First-principles data

compound; symmetry; case; functional; theoretical E_g (direct) [eV]; experimental value
SiGe3; P3m1; -; HSE06; 0.856; -
cubic perovskite CsF₃Hg; Pm3̄m, #221; -; PBE+SOC; 2.818; -
brookite (titanium dioxide); -; -; PBEsol; 2.340; band gap 3.2 eV (brookite, direct)
Mo₂S₃Se; Pm, #6; -; PBE0@PBE; 2.363; -
BiGaO₃; P6₃/mmc, #194; at a pressure of 3 GPa; r²SCAN; 2.194; -
Cd₂SSe; P4̄m2, #115; -; r²SCAN; 1.211; -
Al₃AsSb₂; P4̄m2, #115; uniaxial strain ∥ [001]: +0.75%; HSE06@PBE; 1.366; -
cubic NaTaO3; Pm-3m; -1.5% uniaxial strain along [001]; PBE; 3.025; unstrained NaTaO3 (orthorhombic, Pnma): band gap 4.1 eV (direct)
In₂O₆W; P4₂/mnm, #136; (001) biaxial strain, ε = -1%; HSE06+D3(BJ)-ATM; 2.937; -
GaAs (gallium arsenide); -; -; HSE06; 1.011; band gap 1.42 eV (zincblende, 297 K, earlier measurement quoted from literature)
Li2AgCl3; Immm; +2.4% biaxial strain in the (100) plane; r²SCAN+D3(BJ); 4.097; -
Al3P2As; P3m1; -0.8% biaxial strain in the (0001) plane; PBEsol; 2.353; -
gamma-triphosphorus pentanitride; -; at a pressure of 6 GPa; HSE06@PBE; 4.653; -
Ga₂NP; P4̄m2, #115; -; HSE06; 1.303; -
GeO₆SiTi; P2, #3; -; rSCAN; 4.811; -
S₄Se₂Sn₃; P3̄m1, #164; -; B3LYP; 2.274; -